Calculated properties

## ordered Mg<sub>0.5</sub>Zn<sub>0.5</sub>O (P3m1, no. 156)
GW (G0W0 from PBE) results
theoretical E<sub>gap</sub>: 3.45 eV
expt.: Mg0.5Zn0.5O (alloy, P63mc): band gap 4.5 eV (film)

## aluminum oxide Al<sub>2</sub>O<sub>3</sub> (R3m, no. 160), uniaxial [0001] strain of +1.2%
HSE06@PBE results
theoretical E<sub>gap</sub>: 5.97 eV
expt.: unstrained Al2O3 (phase not stated): band gap 8.7 eV (approximate value)